Computed values

crystal, space group, observed, functional, shear modulus μ [GPa], tensile modulus [GPa], Poisson's ratio, mass density [g/cm^3], bulk modulus (K) [GPa], universal anisotropy
CoTi₂O₂(PO₄)₂, P2₁/c, -, r²SCAN+U, 57.1, 145, 0.27, 3.60, 96.7, 0.73
TmPO₄, I4₁/amd, "Young's modulus 162 GPa (polycrystal, 98% dense), Poisson's ratio 0.303 (polycrystal, 98% dense), bulk modulus 144 GPa (zircon, 300 K, high-pressure XRD)", DFT-r2SCAN, 76.1, 198, 0.30, 6.37, 160, 2.5
AsS2, C2, -, r²SCAN+rVV10, 9.9, 25.5, 0.29, 3.28, 15.0, 5.7
Y₄AuTeSe₂, P2/m, -, r²SCAN+rVV10, 35.1, 90.6, 0.29, 6.79, 72.2, 1.9